DFT results

We ran HSE06 on the (101) facet of Ag2HgI4 (space group I-42m, #121) (11.3 Å film) and found that its surface formation energy is 0.07 J m⁻².
When Ba6Mg6AsP5H6 (space group P31m, #157) is calculated with PBEsol+D3 (remark: doubtful: it includes the strain energy of another functional's geometry), the mixing enthalpy with respect to P3m1 BaMgAsH and P3m1 BaMgPH is 0.401 meV/atom.
When Au at the Bi position (AuBi) in Mg3Rh3Bi (space group R-3m, #166) (1 in 4) is calculated with TM (remark: doubtful: it includes the strain energy of another functional's geometry), the ΔE_sub is 0.03 eV.
We ran PBEsol on the (001) facet of Fe2Pd5 (space group C2/c, #15) (7.0 Å film) and found that its average nearest-neighbor distance is 2.505 Å, its separation of the film's two opposite outermost atomic planes is 6.096 Å and its minimum interatomic distance is 2.439 Å.
When Ni at the Sn position (NiSn) in rutile SnO2 (1 in 8) is calculated with DD-r²SCANH (remark: doubtful), the calculated largest spacing between adjacent energy levels near the Fermi level is 2.275 eV. In the lab, undoped SnO2 (rutile, P42/mnm) shows a band gap of 3.8 eV (powder, UV-vis-NIR diffuse reflectance).
When a neutral H interstitial in Ta2RuCoSi2 (space group R-3m) (24-atom cell, from the pure elements) is calculated with HSE06 (remark: doubtful: it includes the strain energy of another functional's geometry), the E_form is -0.31 eV.
We ran HISS on the (001) facet of IrAsTe (space group P213, #198) (6.2 Å film) and found that its calculated smallest valence-to-conduction band gap at the same k-point is 1.213 eV.
When Ba3NbFe2O9 (space group P-3m1, #164) is calculated with PBEsol, the unit-cell edge length a is 5.596 Å and the c-axis length is 6.869 Å.
When Ag3Cd2BiO6 (space group C2/m, #12) is calculated with v2-sregTM, the density of states within about 0.4 eV of the Fermi energy is 0.213 states/eV per atom.
When the (110) facet of α-FeSi2 (11.4 Å film) is calculated with MACE-MPA-0 (machine-learned potential), the surface formation energy is 1.59 J m⁻².
When Ni substituting for Pt in LaPtCu4 (space group P-6m2) (1 in 6) is calculated with r2SCAN, the unit-cell edge length a is 5.164 Å, the c-axis length is 4.162 Å, the ⟨dNN⟩ (dopant site, 6-fold coordination) is 2.513 Å and the volume change per atom is -1.094 %.
When the (101) facet of Rh5Zn (space group P4/mmm, #123) (5.2 Å film) is calculated with HSE06, the density of states within about 0.2 eV of the Fermi energy is 0.784 states/eV per atom.
When BaSrPt2In4 (space group P-1) is calculated with SevenNet-l3i5 (machine-learned potential), the volume per atom is 26.5 Å3/atom.
We ran optPBE-vdW on the neutral Au vacancy (VAu) (site 2 of 7) in PdAu14In (space group Amm2, #38) (32-atom cell, from the pure elements) (remark: doubtful: it includes the strain energy of another functional's geometry) and found that its E_form is 0.27 eV.
When Sn at the Mg position (SnMg) in LiNbO3-type MgTiO3 (1 in 8) is calculated with vdW-DF-C09, the ΔE_sub is 4.68 eV.
When a (010) film of WIrCo2 (about 9 Å thick ({10-10} on the underlying hexagonal axes)) is calculated with PBEsol+DMFT, the largest long-lived d-shell local moment in the paramagnetic state is 0.319 μB, the largest unscreened (instantaneous) d-shell local moment is 1.496 μB and the quasiparticle mass enhancement is 1.324.